DFT results

HSE06@PBE predicts that orthorhombic BiS3Sb (space group #62) (in the unit cell of BiSbSe3) has a theoretical minimum direct band gap of 2.066 eV. DFT (PBE) gives rhombohedral AgCoMn2Sb2 (space group #160) a theoretical density of 7.539 g/cm3, an average nearest-neighbor distance ⟨dNN⟩ of 2.537 Å, an a of 4.288 Å, a unit-cell parameter c of 21.58 Å and an average distance from the Ag site to its 8 nearest neighbors of 2.753 Å. r2SCAN meta-GGA gives rhombohedral Ba2LaO6Ru (space group #148) (remark: not the ground state) an average volume per atom of 15.7 Å^3/atom. Experiment gives Ba2LaO6Ru (P-1) a volume of 15.59 Å³/atom (diffraction). TPSS predicts that Rb2S3 (space group Cmc21) has an electron effective mass of 0.64 mₑ.